Calculated properties

GGA-PBEsol run on Mg2SiO4 (magnesium orthosilicate) (P-3m1), +3% biaxial strain in the (10-10) plane, other dimensions held finished: mean nearest-neighbour distance = 1.795 angstrom, min. Mg–1NN distance = 2.100 angstrom, longest Mg bond length in the first coordination shell = 2.302 angstrom
GGA-PBE run on ordered Sn0.25Si0.25Ge0.5 (I-42d), +2% uniaxial strain along [001] finished: lowest zone-center optical phonon frequency (negative if imaginary) = 65.52 cm-1
GGA-PBEsol run on LiBiNb2O6 (lithium bismuth niobium oxide) (P4/mmm) (remark: doubtful: it includes the strain energy of another functional's geometry) finished: formation enthalpy = -2.03 eV per atom
GGA-PBE run on ordered W0.5Mo0.5Se2, 2D form finished: hole conductivity effective mass (directional harmonic mean) = 0.540 m0
GGA-PBEsol run on Fe-Pt-Ni compound Fe5Pt3Ni4 (Pm) finished: magnetic moment per atom = 1.42 Bohr magnetons per atom
r²SCAN run on NaYAsBr (P4/mmm) finished: V/N = 25.2 Å^3/atom
GGA-PBEsol run on Ca-Sc-Sn compound CaSc2Sn2 (P4mm), at 2 GPa finished: unit-cell parameter a = 4.837 angstrom, lattice parameter c = 6.841 angstrom, mass per unit volume = 3.812 g/cm^3, mean nearest-neighbour distance = 2.840 angstrom, min. Sn–1NN distance = 2.761 angstrom, longest Sn bond length in the first coordination shell = 2.965 angstrom
DFT-LDA run on TaW3Mo2 (Cm) finished: V/N = 15.6 Å^3/atom
r²SCAN run on laffittite (AgHgAsS3), +1.6% biaxial strain in the (010) plane finished: unit-cell parameter a = 6.805 angstrom, lattice parameter b = 11.21 angstrom, lattice parameter c = 7.970 angstrom, mass per unit volume = 5.735 g/cm^3, mean nearest-neighbour distance = 2.345 angstrom, min. S–1NN distance = 2.264 angstrom [experimental value: AgHgAsS3 (Cc): a = 6.643, c = 7.732 Å (X-ray diffraction, on the paper's own axes); unstrained AgHgAsS3 (laffittite, Cc): density = 6.15 g/cm³ (calculated from lattice parameters, X-ray)]
PBE+D3(BJ) run on NbReS2Se2 (R3m), at 1 GPa finished: unit-cell parameter a = 3.301 angstrom, lattice parameter c = 34.82 angstrom, mass per unit volume = 7.600 g/cm^3, mean nearest-neighbour distance = 2.464 angstrom, min. Se–1NN distance = 2.530 angstrom, longest Se bond length in the first coordination shell = 2.575 angstrom
GGA-PBEsol run on KLaTi2O6 (P4/mmm), +3.6% shear strain between [100] and [001] (remark: doubtful) finished: hole conductivity effective mass (directional harmonic mean) = 1.182 m0
HSE06@PBE run on YIn2N3 (yttrium indium nitride) (Immm) finished: calculated bandgap = 1.14 eV
GLLB-SC run on GaN (gallium nitride), +3% biaxial strain in the (0001) plane, other dimensions held finished: calculated minimum direct band gap = 2.305 eV [experimental value: unstrained GaN (wurtzite, P63mc): band gap = 3.5 eV (300 K)]
PBE+rVV10L run on Sc3GaC (scandium gallium carbide) (Pm-3m) (remark: doubtful) finished: D(E) averaged from about 0.2 eV below to about 0.2 eV above E_F = 0.160 states/eV per atom
GGA-PBEsol run on zinc-blende lithium bromide finished: total (electronic + ionic) dielectric constant = 4.7 [experimental value: LiBr (Fm-3m): static permittivity = 13.23 (293 K)]
revPBE run on Li2SbNbO6 (R3) finished: V/N = 11.2 Å^3/atom
MACE-MPA-0 (machine-learned potential) run on Cu-Al compound CuAl4 (Ccce), at 7.5 GPa (remark: doubtful: it relaxed to a cell whose proportions differ from the given one's by over 8%) finished: V/N = 15.6 Å^3/atom
r2SCAN+SOC run on Th-Cu-Sn compound ThCu2Sn2 (P4/nmm) finished: V/N = 20.8 Å^3/atom
DFT-LDA run on BiSbBr (Cm) finished: V/N = 31.3 Å^3/atom
Stillinger-Weber (force field) run on Hg7SeSTe5 (Cm), -0.75% biaxial strain in the (001) plane finished: V/N = 31.2 Å^3/atom
r²SCAN run on ordered Ta0.5Nb0.5As0.5P0.5 (Imm2), +1% biaxial strain in the (100) plane (remark: doubtful: the k-mesh, or the interpolation on it, may be too coarse) finished: D(E) averaged from about 0.2 eV below to about 0.2 eV above E_F = 0.137 states/eV per atom
PET-OMat-S (machine-learned potential) run on cubic barium zirconate, at 6 GPa finished: lowest zone-center optical phonon frequency (negative if imaginary) = 119.5 cm-1
GGA-PBE run on rock-salt zirconium nitride finished: unit-cell parameter a = 4.596 angstrom, mass per unit volume = 7.199 g/cm^3, mean nearest-neighbour distance = 2.298 angstrom [experimental value: a = 4.56 Å (cubic, 298 K), density = 7.09 g/cm³ (cubic, 298 K)]
BLYP run on NaCl-type tin arsenide finished: V/N = 27.1 Å^3/atom
GGA-PBEsol run on WNbO4 (tungsten niobium oxide) (Cmmm), +4.5% biaxial strain in the (001) plane, other dimensions held finished: D(E) averaged from about 0.2 eV below to about 0.2 eV above E_F = 0.513 states/eV per atom, strain energy = 86.71 meV per atom, mean in-plane stress σ_∥ (positive = tensile) = 24.32 GPa
GW (G0W0@PBEsol) run on CuH (copper hydride) (P6_3mc), +1% biaxial strain in the (10-10) plane finished: calculated bandgap = 0.92 eV
AM05 run on Sb (Im-3m) finished: V/N = 25.8 Å^3/atom [experimental value: Sb (R-3m): volume = 29.99 Å³/atom (78 K, diffraction)]
PET-OMAD-S (machine-learned potential) run on Ti-Ga-Al compound TiGaAl (I4_1md), +1% uniaxial strain along [001] finished: strain energy = 0.760 meV per atom, stress along the uniaxial loading direction (positive for tension) = 1.573 GPa
r²SCAN run on ordered AgTa0.5Nb0.5O3 (R3) (remark: doubtful) finished: hole conductivity effective mass (directional harmonic mean) = 2.168 m0
GGA-PBEsol run on anhydrite (calcium sulfate), -0.5% biaxial strain in the (100) plane finished: total (electronic + ionic) dielectric constant = 7.0 [experimental value: unstrained CaSO4 (anhydrite, Cmcm): static permittivity = 6.09 (60 Hz, 250 mesh powder in liquid, powder in dielectric liquid)]
GGA-PBE run on Tb-Cr-Ga-Sn compound Tb4CrGa6Sn6 (Im-3m) (remark: 4f levels left out) finished: calculated k-mesh bandgap (can be wider than the actual bandgap, values under 0.1 eV given as 0) = 0.00 eV
GGA-PBEsol run on In3AlGa2P6 (indium aluminum gallium phosphide) (P31m) finished: polycrystalline transverse sound velocity = 3.011 km s⁻¹, elastic Debye temperature θ_D = 352.5 K